3R-CuAlO<sub>2</sub>, -1% [0001] uniaxial strain / HSE06 / calculated lowest direct bandgap: 4.015 eV
trigonal SrZn<sub>2</sub>P<sub>2</sub> [P-3m1] / LDA / calculated lowest direct bandgap: 0.885 eV [experimental value: smallest direct gap = 1.89 eV (powder, diffuse reflectance)]
delafossite AgInO<sub>2</sub> [R-3m] / mBEEF / calculated lowest direct bandgap: 1.558 eV [experimental value: smallest direct gap = 3.0 eV (3-layer polytype, powder, diffuse reflectance)]
monoclinic ScSbSeTe<sub>2</sub> [C2/m] / HSE06+D3(BJ) / calculated lowest direct bandgap: 1.151 eV / hole effective mass (harmonic mean over directions): 0.261 m₀